Simulation summary

compound	symmetry	case	theory	remark	result	observed
Zr₃Al₃C₅	P6₃/mmc, no. 194	uniaxially strained by -1.5% along [11̄00]	PET-OMat-S (machine-learned potential)	-	energy relative to the unstrained cell 3.019 meV/atom; uniaxial stress, positive in tension -5.278 GPa	-
Nb₂CN	R3̄m, no. 166	biaxial ε_∥ = +1.5%, (101̄0) plane	DFT-PBEsol	-	lattice constant a 3.116 Å; lattice constant c 15.56 Å; density 7.965 g/cm³; mean distance to the nearest neighbour 2.188 Å; shortest distance from N to its first shell of neighbours 2.269 Å; longest distance from N to its first shell of neighbours 2.293 Å	-
CsSnClI₂	Pmmm, no. 47	-1.5% uniaxial deformation along [010], cell otherwise fixed	revPBE	-	mean electron mass 0.80 m_e	-
CdHgTe₂	R3m, no. 160	-	RPBE	-	volume 38.3 Å³/atom	-
YSc₂InN₄	I4̄m2, no. 119	-	rVV10	-	hole mass (harmonic mean over directions) 0.424 m_e	-
layered perovskite SRO214	-	biaxial ε_∥ = -1.6%, (001) plane	DFT-PBE	-	net moment 0.03 μB/atom	-
BePbAs2	R3m	-3.6% uniaxial strain along [11-20], other dimensions held	PW91	-	density of states within about 0.2 eV of the Fermi level 0.137 states/eV per atom	-
Al₄P₂BiSb	Pmm2, no. 25	uniaxially strained by -1.2% along [010]	DFT (LDA)	-	theoretical band gap 0.16 eV	-
Ga₃AlN₄	P4̄3m, no. 215	biaxial ε_∥ = +2%, (110) plane	TASK	-	theoretical smallest direct gap 3.365 eV	Ga3AlN4 (alloy, P63mc): band gap 3.95 eV (film, 106 nm, 300 K, spectroscopic ellipsometry)
titanium orthosilicate	F4̄3m, no. 216	-	DFT-PBE	-	lowest optical phonon at the zone centre (negative if imaginary) -29.75 cm⁻¹	-
Al₃PAs₂	P3m1, no. 156	-	r2SCAN+rVV10	-	transverse speed of sound in a polycrystal 3.760 km/s; elastic Debye temperature 444.6 K	-
Ta2O5	Cmmm	-1.6% biaxial strain in the (001) plane	SCAN	doubtful	mean electron mass 0.40 m_e	-